Computed values

SnGe$_{2}$Si$_{2}$ in Cm | DFT (PBEsol) | electronic DOS in a window of about ±0.4 eV centered on the Fermi energy: 0.110 states/eV per atom
W$_{3}$MoSSe$_{7}$ in P3m1, substitutional Ta impurity at the W site (TaW) (site 3 of 3), 1 of 9 replaced | PET-OMat-S (machine-learned potential) (remark: doubtful: it includes the strain energy of another functional's geometry) | ΔE$_{sub}$: -0.72 eV
Al$_{4}$PAs$_{3}$ in Cm, neutral As vacancy (VAs) (site 4 of 4), 32-atom cell, μ$_{i}$ = μ$_{i}$(pure element) | DFT (PBEsol) (remark: doubtful: it includes the strain energy of another functional's geometry) | formation energy E$_{f}$: 3.82 eV
In$_{3}$AlAs$_{4}$(010) slab in Cm, 10.5 Å thick | DFT-LDA | conduction band minimum below the vacuum level: 4.42 eV
silver in Im$\bar{3}$m | revPBE | average volume per atom: 18.5 A^3/atom [experiment: Ag (Fm-3m): volume = 17.06 Å³/atom (diffraction)]
W$_{4}$TeS$_{3}$Se$_{4}$ in Pm | r2SCAN meta-GGA | directional harmonic mean hole mass ⟨1/m$_{h}$*⟩⁻¹: 0.879 m₀
Bi$_{4}$S$_{3}$Te$_{3}$ in C2/m, nanosheet, 2L | r²SCAN+D4 | valence band maximum below the vacuum level: 5.55 eV
CdMg2ZnTe4 in Pm | DFT (PBEsol) | average volume per atom: 32.2 A^3/atom
LAO in Cmcm, substitutional Ge impurity at the Al site (GeAl) (site 2 of 2), 1 of 6 replaced | DFT-LDA | net magnetic moment of the simulation cell (spin only): 0.998 Bohr magnetons | maximum atom-resolved spin moment: 0.262 Bohr magnetons
LaPt$_{3}$Ga$_{2}$ in P6/mmm, substitutional Al impurity at the Ga site (AlGa), 8.33% Al doping | DFT (PBEsol) (remark: doubtful) | electronic DOS in a window of about ±0.4 eV centered on the Fermi energy: 0.393 states/eV per atom
K4Pb2P2BrCl in Immm | WC (remark: doubtful: it includes the strain energy of another functional's geometry) | energy of mixing ΔE$_{mix}$ (reference states: K$_{2}$PbPCl and K$_{2}$PbPBr, both in space group Cmmm): -2.193 meV/atom
TiNiGe in Pnma | RPBE (remark: doubtful: it includes the strain energy of another functional's geometry) | formation energy from the elements: -0.64 eV/atom
YNi2B2C in I4/mmm, (100) surface, 5.3 Å film | DFT (PBE) | average nearest-neighbor distance: 1.833 Å | film thickness (nucleus to nucleus): 3.739 Å | shortest interatomic contact: 1.451 Å
Ge3C in R3m, (11-20) surface, 3.7 Å film | PET-OMat-S (machine-learned potential) | surface energy per unit area: 0.41 J/m2
Sr2SnZrO6 in I4/m | DFT (PBEsol) | calculated band gap: 4.11 eV
Ti$_{3}$CN$_{2}$ in I4/mmm, neutral Ti vacancy (VTi) (next to 4 C and 2 N), supercell size: 30 atoms | r2SCAN meta-GGA | avg. 1NN radial relaxation around the defect (+ outward, − inward): 0.053 Å | maximum host-atom displacement: 0.100 Å